First-principles data

PET-OMat-S (machine-learned potential) gives orthorhombic Fe-Pt-Ni compound FePt₂Ni (No. 47) a wavenumber of the lowest-lying optical phonon at the Brillouin zone centre (negative if imaginary) of 90.26 cm^-1. Measurements on SnS (Pnma) find a band gap of 1.09 eV (orthorhombic (GeS-type, Pnma), single crystal, 300 K, optical absorption). HSEsol predicts that orthorhombic tin(II) sulfide (No. 62) has a calculated widest gap in the density of states around E_F of 1.205 eV and a calculated HOMO-LUMO gap of 1.205 eV. GGA-PBEsol predicts that the (010) monoclinic lead tin oxide PbSn₂O₃ surface (No. 11) (5.9 Å thick) has an average nearest-neighbor distance of 2.164 angstrom, a distance between the top and bottom atomic planes of the slab of 3.903 angstrom and a smallest interatomic separation of 2.123 angstrom. LDA gives the (100) rutile germanium oxide surface (No. 136) (9.0 Å thick) an EA of 6.59 eV. GGA-PBE gives the (100) tetragonal titanium niobium oxide TiNbO₄ surface (No. 119) (5.9 Å thick) an average nearest-neighbor distance of 1.909 angstrom, a distance between the top and bottom atomic planes of the slab of 4.773 angstrom and a smallest interatomic separation of 1.804 angstrom. GGA-PBE predicts that a neutral vacancy on the Ir sublattice in orthorhombic titanium iridium oxide TiIrO₄ (No. 65) (24-atom supercell, referenced to the pure elements) (remark: doubtful: it includes the strain energy of another functional's geometry) has a formation enthalpy of 2.94 eV. GGA-PBE gives the (100) orthorhombic CrGeTe₂ surface (No. 58) (13.6 Å thick) an electron work function of 4.46 eV. RPBE+D3 gives triclinic calcium cadmium zinc bromide CaCdZn₂Br₈ (No. 2) (remark: doubtful) a direction-averaged hole mass m_h (harmonic mean) of 2.147 mₑ. r²SCAN predicts that a sheet of HfPt3Se4Te4 (P3m1) (2 layers) (remark: doubtful) has an EA of 5.48 eV. GGA-PBE predicts that the (100) tetragonal hafnium cobalt nickel silicide HfCoNiSi₂ surface (No. 119) (5.6 Å thick) has a net spin moment of 0.03 Bohr magnetons per atom. As measured, CeB6 (Pm-3m) has a formation enthalpy of -81 kcal/mol (298 K). LDA predicts that cubic cerium hexaboride (No. 221) (remark: doubtful: it includes the strain energy of another functional's geometry) has a formation enthalpy of -0.49 eV atom⁻¹. GGA-PBEsol predicts that monoclinic AgBi₂S₃Br (No. 11) has a direction-averaged hole mass m_h (harmonic mean) of 0.526 mₑ, a G_H of 19.26 GPa, a polycrystalline Young's modulus (Hill) of 51.94 GPa, an isotropic Poisson ratio (VRH) of 0.348 and an isotropic aggregate V_P of 3.402 km/s. PET-OMat-S (machine-learned potential) gives the (110) cubic Ru-Co-Al compound RuCoAl₂ surface (No. 225) (4.1 Å thick) a specific surface energy of 2.16 J m⁻². GGA-PBE predicts that a neutral Pb vacancy (next to 4 Ge) in Pb3Ge2Si (P3m1) (24-atom cell, from the pure elements) has a formation enthalpy of 0.71 eV. GGA-PBE gives a neutral vacancy on the Pt sublattice (site 5 of 5) in tetragonal PdPt₅GeSi₅ (No. 99) (supercell size: 48 atoms) a D(E) averaged from about 0.4 eV below to about 0.4 eV above E_F of 0.207 states/eV per atom. PBE+D3 predicts that the (112̄0) rhombohedral calcium nitride bromide surface (No. 166) (5.5 Å thick) has an ionisation energy of 2.92 eV. r²SCAN predicts that a sheet of Bi2ScSbSe2Te4 (remark: doubtful) has an EA of 4.56 eV. GGA-PBE predicts that the (112̄0) rhombohedral ordered Cs₀.₅Rb₀.₅H surface (No. 166) (11.0 Å thick) has an EA of 1.00 eV. Experimentally, CuInSe2 (I-42d) has an ionisation energy of 5.65 eV (single crystal, (011) face, photoelectron spectroscopy). LDA gives the (110) chalcopyrite copper indium selenide surface (No. 122) (4.1 Å thick) an ionisation energy of 5.54 eV. GGA-PBEsol predicts that a neutral Si-on-Ni antisite in orthorhombic ruthenium nickel silicide RuNi₂Si₆ (No. 71) (36-atom supercell, referenced to the pure elements) has a formation enthalpy of 2.38 eV. r²SCAN gives a neutral Pt-on-Br antisite in tetragonal potassium tetrabromoplatinate (No. 123) (+2.4% biaxial strain in the (001) plane of the ordered structure, 28-atom supercell) a total spin magnetic moment of the cell of 1 μB and a largest local magnetic moment (spin contribution) of 0.660 μB. HSEsol gives a freestanding sheet of tin(IV) selenide a calculated band gap E_g of 1.42 eV. PET-OMat-S+D3(BJ) (machine-learned potential) predicts that triclinic ordered Bi₃SbSe₀.₅S₀.₅Te₅ (No. 1) has a volume of 32.5 A^3/atom. GGA-PBEsol predicts that Ca2Y2CAs2 (P-6m2) (remark: doubtful) has a D(E) averaged from about 0.2 eV below to about 0.2 eV above E_F of 0.109 states/eV per atom.